Calculated properties

| Formula | Symmetry | Functional | Incompressibility [GPa] | experiment |
|---|---|---|---|---|
| FeB | Cmcm | r2SCAN meta-GGA | 256 | FeB (Pnma): bulk modulus 248 GPa (powder, X-ray diffraction in a diamond anvil cell to 24 GPa) |
| monoclinic BaSeO$_3$ | P2$_1$/m, no. 11 | r2SCAN+rVV10 | 55 | - |
| tetragonal Sc$_2$Ni$_2$Zn intermetallic | P4/mbm, no. 127 | r2SCAN meta-GGA | 107 | - |
| Sr2ZnS3 | Pnma | DFT (PBEsol) | 54 | - |
| RbSmS2 | R-3m | r2SCAN meta-GGA | 44 | - |
| anti-CdI2-type Ta$_2$C | - | r2SCAN meta-GGA | 273 | - |
| orthorhombic BaIn$_4$Se$_7$ (barium indium selenide) | Pmn2$_1$, no. 31 | r2SCAN+rVV10 | 25 | - |
| CaMg3O4 | Pm-3m | r2SCAN meta-GGA | 148 | - |
| cobalt blue (CoAl$_2$O$_4$) | - | r2SCAN meta-GGA | 212 | - |
| rhombohedral Ca$_2$AsI | R-3m, no. 166 | r2SCAN meta-GGA | 34 | - |
| Hf6PtC4 | C2/m | r2SCAN meta-GGA | 185 | - |
| tetragonal Pd$_7$InAs$_2$ (palladium indium arsenide) | I4/mmm, no. 139 | r2SCAN meta-GGA | 154 | - |
| Cr23C6-type Co$_{23}$B$_6$ | - | r2SCAN meta-GGA | 232 | - |
| Cu2Cd3(AsO4)4 | P1 | r2SCAN+U | 46 | - |
| tetragonal CuBe$_2$GaSe$_4$ (copper beryllium gallium selenide) | I-4, no. 82 | r2SCAN meta-GGA | 75 | - |
| orthorhombic BiVO$_4$ | - | r2SCAN+rVV10 | 100 | BiVO4 (C2/c): bulk modulus 150 GPa |
| hexagonal Sc$_3$GaN$_2$ (scandium gallium nitride) | P6$_3$/mmc, no. 194 | r2SCAN meta-GGA | 138 | - |
| monoclinic Ra$_4$Ag$_2$O$_7$ (radium silver oxide) | P2$_1$/c, no. 14 | r2SCAN+U | 78 | - |
| rhombohedral Mo$_3$N$_2$ (molybdenum nitride) | R-3m, no. 166 | r2SCAN meta-GGA | 339 | - |
| orthorhombic InAlSeS$_2$ | Cmc2$_1$, no. 36 | r2SCAN+rVV10 | 38 | - |
| rhombohedral CoTi$_3$S$_6$ (cobalt titanium sulfide) | R-3, no. 148 | r2SCAN meta-GGA | 71 | - |
| orthorhombic WCrB$_2$ (tungsten chromium boride) | Amm2, no. 38 | r2SCAN meta-GGA | 293 | - |
| rhombohedral In$_2$S$_3$ (indium sulfide) | R-3c, no. 167 | r2SCAN meta-GGA | 83 | In2S3 (I41/amd): bulk modulus 63 GPa (powder, high-pressure X-ray diffraction) |
| cubic SrPtAs (strontium platinum arsenide) | P2$_1$3, no. 198 | r2SCAN+rVV10 | 85 | - |
| Cd2SiO4 | Imma | r2SCAN meta-GGA | 159 | Cd2SiO4 (Fddd): bulk modulus 119.2 GPa (single crystal, 298 K, single-crystal X-ray diffraction in a diamond-anvil cell to 9.51 GPa) |
| hexagonal Y$_7$Pt$_3$ intermetallic | P6$_3$mc, no. 186 | r2SCAN meta-GGA | 63 | - |
| triclinic TlSnSe$_3$ (thallium tin selenide) | P-1, no. 2 | r2SCAN+rVV10 | 23 | - |
| orthorhombic Hf$_2$N$_2$S | Immm, no. 71 | r2SCAN+rVV10 | 147 | - |
| orthorhombic Ce$_2$Pt$_3$Al$_5$ intermetallic | Cmc2$_1$, no. 36 | r2SCAN meta-GGA | 115 | - |
| tetragonal Pd$_{14}$GaSi (palladium gallium silicide) | P4/mmm, no. 123 | r2SCAN meta-GGA | 183 | - |
| trigonal Yb$_9$Sn$_3$O$_2$ (ytterbium tin oxide) | P-3m1, no. 164 | r2SCAN meta-GGA | 56 | - |
| monoclinic K$_2$AsTe$_3$ | P2$_1$/c, no. 14 | r2SCAN+rVV10 | 13 | - |